DFT results

r²SCAN gives rhombohedral Ga2 In2 P3 Sb1 (space group R3m) a mean atomic volume of 25.1 Å³/atom.

vdW-DF2 predicts that orthorhombic Au2 Cu1 Ni1 Sn2 (space group Immm) (ε_[001] = +0.75%, uniaxial) has a mean atomic volume of 21.3 Å³/atom.

rVV10 gives monoclinic In1 S4 Sb1 (space group P2/m) (ε_[010] = -1.5%, uniaxial) a mean atomic volume of 23.3 Å³/atom.

WC predicts that orthorhombic Lu3 P2 Se1 (space group Immm) has a mean atomic volume of 20.8 Å³/atom.

PET-OMat-S+D3(BJ) (machine-learned potential) predicts that AgGaP2Se6 (space group C2) has a mean atomic volume of 23.4 Å³/atom. In experiments on AgGaP2Se6 (P-31c), the volume is 23.44 Å³/atom (diffraction).

HSEsol gives hexagonal CrS (chromous sulfide) (space group P6_3/mmc) (remark: not the ground state; doubtful) a mean atomic volume of 16.2 Å³/atom. When CrS (P63/mmc) is measured, the volume is 14.81 Å³/atom (diffraction).

r²SCAN predicts that monoclinic K3 Na3 O2 S1 (space group Cm) has a mean atomic volume of 24.2 Å³/atom.

GFN1-xTB (tight binding) predicts that trigonal Ge1 Si5 (space group P3m1) has a mean atomic volume of 22.3 Å³/atom.

PBEsol gives trigonal ordered Hf0.75Ti0.25P (space group P3m1) (at p = 2.5 GPa) a mean atomic volume of 16.6 Å³/atom.

PET-OMat-S+D3(BJ) (machine-learned potential) predicts that monoclinic K1 Rb1 S4 Sb2 (space group C2) ((001) biaxial strain, ε = +0.8%) has a mean atomic volume of 30.4 Å³/atom.

HSE06 gives XA-type Fe2CoSi ((001) biaxial strain, ε = +0.75%) a mean atomic volume of 11.2 Å³/atom.

BEEF-vdW gives HgIn2PbBr4 (space group C2/m) a mean atomic volume of 38.8 Å³/atom.